Computed values

α-quartz silicon(IV) oxide, (0001) biaxial strain, ε = -2.4% / HSE06@PBE / computed E_gap 7.81 eV [experimental value: unstrained SiO2 (quartz, P3121): band gap 9.0 eV (approximate)]
CdBiO2Cl (space group Cmcm) / LDA / computed E_gap 1.56 eV
ordered GaSb0.875As0.125 (space group F-43m) / PBE / computed E_gap 0.00 eV
ordered In0.5Ga0.5N (space group P3m1) / HSE06+D3(BJ) / computed E_gap 1.44 eV [experimental value: In0.5Ga0.5N (alloy, wurtzite, P63mc): band gap 1.75 eV (film, 295 K, optical absorption)]
Ag5 Y1 (space group P6/mmm) / PBEsol / computed E_gap 0.00 eV
orthorhombic SiS2 (space group Ibam) / r2SCAN / computed E_gap 2.97 eV
MoSTe (space group R3m) / r2SCAN+rVV10 / computed E_gap 0.58 eV
Hf1 S2 Se2 Sn1 (space group P3m1), (0001) biaxial strain, ε = -3% / GW (G0W0@PBE) / computed E_gap 0.84 eV
HfSi2C2Sn (space group Imm2), on the lattice of GeSi2C2Sn / r2SCAN / computed E_gap 0.00 eV
Mo3 Re1 S8 (space group Imm2), [100] axis strained uniaxially by -0.75% / GFN1-xTB (tight binding) (remark: doubtful: it relaxed to a cell whose proportions differ from the given one's by over 8%) / computed E_gap 0.00 eV
yttrium sesquioxide (Y2O3) (space group P2_1/m) / PBE0@PBE / computed E_gap 5.29 eV [experimental value: Y2O3 (bixbyite, Ia-3): band gap 5.5 eV]
Co1 Fe1 Ni4 Pt2 (space group Pmmm) / TPSS / computed E_gap 0.00 eV